Computed values

Cs2FBr (P4/mbm)
functional: SevenNet-0 (machine-learned potential)
c44: 5.36 GPa
polycrystalline Poisson's ratio ν (Hill average): 0.297
speed of sound (longitudinal, polycrystalline): 2.385 km/s
aggregate shear-wave velocity VS: 1.281 km/s
Debye characteristic temperature from elastic data: 126.8 K

Nb3Br8 (R-3m), +2% biaxial strain in the (0001) plane
functional: PBE+D3(BJ)
unit-cell parameter a: 7.195 Å
unit-cell edge length c: 38.20 Å
D_calc: 5.340 g/cm³
average distance from each atom to its closest neighbor: 2.631 Å
shortest Nb–neighbor distance in the first coordination shell: 2.566 Å
maximum first-shell Nb–neighbour separation r_max: 2.898 Å
measured: unstrained Nb3Br8 (β, R-3m): a = 7.08, c = 38.975 Å, density = 5.404 g/cm³ (X-ray density)

HgZnS2 (P3m1), +0.8% uniaxial strain along [0001]
functional: PW91
E_strained − E_unstrained: 0.363 meV atom⁻¹
axial stress under uniaxial loading (tensile positive): 0.612 GPa

ordered Ta0.5Nb0.5P (Imm2, No. 44), ε_biax = +3% in the (100) plane
functional: PBE
E_strained − E_unstrained: 27.17 meV atom⁻¹
avg. in-plane stress (+ = tension): 8.898 GPa

ordered Hg0.25Zn0.75S (P3m1, No. 156), under biaxial strain of +1.5% in the (0001) plane, other dimensions fixed
functional: PW91
conduction-band effective mass: 0.11 mₑ

Ag2Sb2O3Se3 (R3, No. 146), at 4 GPa
functional: PBE
D_calc: 6.344 g/cm³
average distance from each atom to its closest neighbor: 2.348 Å
⟨dNN⟩ (Sb site, 3-fold coordination): 2.016 Å

LiAsSe2 (Cc, No. 9)
functional: GW (G0W0 from PBEsol)
calculated band gap: 0.67 eV
measured: band gap = 1.06 eV (powder)

Au2In3Sb (R3m, No. 160), ε_biax = +2% in the (0001) plane
functional: r2SCAN+D3(BJ)
calculated band gap: 0.00 eV